Simulation summary

At the PBEsol level, BPS3O (#1) shows a volume of 16.8 Å³/atom.
According to MEAM (force field), B2 YMg (#221) has a volume of 26.6 Å³/atom. In experiments on YMg (Pm-3m), the volume is 27.65 Å³/atom (diffraction).
At the CHGNet 0.3.0 (machine-learned potential) level, zinc-blende GaP (F-43m) shows a volume of 20.8 Å³/atom. Experimentally, it has a volume of 20.24 Å³/atom (diffraction).
According to PBE, ScLuY2O6 (#146) has a volume of 13.6 Å³/atom.
At the SevenNet-l3i5 (machine-learned potential) level, PdCoFe2 (#123) (remark: doubtful: it relaxed to a cell whose proportions differ from the given one's by over 8%) shows a volume of 12.7 Å³/atom.
According to PBEsol, Mn2PAs (Pmc21) has a volume of 12.7 Å³/atom.
At the EAM (force field) level, MoAu5 (P-3m1) shows a volume of 17.3 Å³/atom.
At the PBEsol level, In5N2As3 (#160) shows a volume of 22.6 Å³/atom.
At the MACE-MPA-0 (machine-learned potential) level, Ti2LaLiO6 (#123) shows a volume of 11.9 Å³/atom.
According to PBEsol, Ga3PAsSb (P3m1) has a volume of 23.7 Å³/atom.
According to PBE, Al6SbPAs4 (Cm) has a volume of 24.1 Å³/atom.
According to PBEsol, ZnAg2Li (#225) has a volume of 14.9 Å³/atom.
According to MS2, Cs4IBr3 (#229) has a volume of 43.0 Å³/atom.
According to rVV10, bulk Janus 3R-MoSSe has a volume of 19.8 Å³/atom.
According to PBE+D3(BJ), SnCd2GeO6 (#146) has a volume of 11.7 Å³/atom.
At the PET-OMat-S (machine-learned potential) level, Hg2Pr (#191) (remark: not the ground state; doubtful: it relaxed to a cell whose proportions differ from the given one's by over 8%) shows a volume of 26.4 Å³/atom.
According to PBE, Ag2Na4SbAs (#38) has a volume of 25.2 Å³/atom.
At the SevenNet-l3i5 (machine-learned potential) level, AlB3P4 (P-43m) shows a volume of 12.9 Å³/atom.
At the PBE level, zinc-blende InP (F-43m) shows a volume of 26.3 Å³/atom. When it is measured, the volume is 25.27 Å³/atom (diffraction).
According to PBE, Nb8As7P (#1) has a volume of 17.5 Å³/atom.
According to PBE, orthorhombic MgSiN2 (Pna21) has a volume of 10.9 Å³/atom.
According to vdW-DF, vanadium diselenide (#164) has a volume of 23.1 Å³/atom.
At the PET-OMAD-S+D3(BJ) (machine-learned potential) level, aluminum antimonide shows a volume of 28.2 Å³/atom. In the lab, it shows a volume of 28.86 Å³/atom (diffraction).
At the PBEsol level, Sc4Al3GaO12 (R3) shows a volume of 10.2 Å³/atom.
According to MACE-MPA-0 (machine-learned potential), Cu3Sn (P63/mmc) has a volume of 14.5 Å³/atom. Measurements on Cu3Sn (Cmcm) find a volume of 14.29 Å³/atom (293 K, diffraction).
At the PBEsol level, Ca3AsBr3 (#221) shows a volume of 28.7 Å³/atom.
According to PBE, NbTiSr2O6 (#123) has a volume of 12.8 Å³/atom.
At the SevenNet-0 (machine-learned potential) level, InLiRb2Cl6 (#166) shows a volume of 28.1 Å³/atom.
According to PBEsol, alpha-gallium has a volume of 19.4 Å³/atom. Experimentally, it has a volume of 19.47 Å³/atom (diffraction).
At the PBEsol level, AgLiCl2 (#59) shows a volume of 18.6 Å³/atom.
According to MACE-MPA-0+D3(BJ) (machine-learned potential), BaZrO3 (I4/mcm) has a volume of 15.2 Å³/atom. When BaZrO3 (Pm-3m) is measured, the volume is 14.73 Å³/atom (diffraction).
At the SevenNet-l3i5 (machine-learned potential) level, Sn2CSi (#156) shows a volume of 21.8 Å³/atom.